DFT results

PBE+D3(BJ) predicts that Nb₂Br₃Cl₅ [P1] has a volume of 26.3 Å³ per atom.

PBE+D3(BJ) predicts that VSnS4 [P2/m] has a volume of 19.5 Å³ per atom.

PBE+D3(BJ) predicts that Au₃Cu₃In₂Sn [P3m1] has a volume of 18.3 Å³ per atom.

SevenNet-0+D3(BJ) (machine-learned potential) gives MgZnO₂ [P3m1] a volume of 12.0 Å³ per atom.

PBEsol gives TaMn₂Al [Fm3̄m] a volume of 13.0 Å³ per atom.

PBEsol gives Hf₃SnSi₂Ge₂O₁₆ [Pmm2] a volume of 10.5 Å³ per atom.

r2SCAN gives ilmenite MgSnO₃ a volume of 11.3 Å³ per atom.

PBEsol predicts that K₄AgAuSb₂ [C2/m] has a volume of 32.9 Å³ per atom.

PBEsol gives AlScO₃ [C2/m] a volume of 11.2 Å³ per atom. Measurements on AlScO3 (Pnma) find a volume of 9.30 Å³/atom (293 K, diffraction).

PET-OMat-S (machine-learned potential) gives In₂GaAlSb₄ [Pmm2] a volume of 33.2 Å³ per atom.

LDA predicts that Ni₂Al₅ [R3̄m] has a volume of 13.6 Å³ per atom.

PBEsol predicts that LaYAl₂O₆ [R32] has a volume of 10.5 Å³ per atom.

PET-OMat-S+D3(BJ) (machine-learned potential) gives GaP a volume of 20.2 Å³ per atom. In experiments on it, the volume is 20.24 Å³/atom (diffraction).

PBEsol predicts that Si₄Ge₃C [P4̄3m] has a volume of 17.9 Å³ per atom.

PBE gives Al₄SnGeSi₂O₁₄ [Cm] a volume of 11.1 Å³ per atom.

PBE gives rock-salt ScN [Fm3̄m] a volume of 11.5 Å³ per atom. Experimentally, ScN (Fm-3m) has a volume of 10.94 Å³/atom (diffraction).

PBEsol gives antiperovskite Y₃TlC a volume of 22.9 Å³ per atom.

PET-OMAD-S (machine-learned potential) gives Ru₃Rh₄ [C2/m] a volume of 13.4 Å³ per atom.

GFN1-xTB (tight binding) predicts that 2H-AlP has a volume of 21.5 Å³ per atom.

MEAM (force field) gives Mn2Fe5Co [C2/m] a volume of 11.8 Å³ per atom.

LDA gives hcp Ru [P63/mmc] a volume of 13.1 Å³ per atom. Experiment gives it a volume of 13.55 Å³/atom (diffraction).

r2SCAN predicts that TlInS₂ [I222] has a volume of 26.2 Å³ per atom. When TlInS2 (P63/mmc) is measured, the volume is 23.43 Å³/atom (diffraction).

PBEsol predicts that Sn4As3P [Pm-3m] has a volume of 22.8 Å³ per atom.

SevenNet-l3i5 (machine-learned potential) gives InGa4As5 [Imm2] a volume of 24.9 Å³ per atom.

PET-OMat-S (machine-learned potential) gives Li3InGa [R3m] a volume of 17.2 Å³ per atom.

LDA gives As2Te3 [C2/m] a volume of 26.8 Å³ per atom. Experiment gives As2Te3 (C2/m) a volume of 28.25 Å³/atom (diffraction).

WC predicts that body-centered cubic K (remark: doubtful: the pseudopotential, basis or grid may have caused an error) has a volume of 63.5 Å³ per atom. In experiments on it, the volume is 75.62 Å³/atom (diffraction).

LDA predicts that TiTaSi4 [P21/m] has a volume of 14.1 Å³ per atom.

PBEsol gives GaAl₂P₃ [I4̄m2] a volume of 20.4 Å³ per atom.

PET-MAD-S 1.6 (machine-learned potential) gives Ti2Ta2NbVSi12 [C2] a volume of 13.9 Å³ per atom.

PBEsol predicts that chalcopyrite MgSiAs2 [I-42d] has a volume of 23.3 Å³ per atom.

PBEsol gives IrCuGe₂ [Pnnm] a volume of 15.6 Å³ per atom.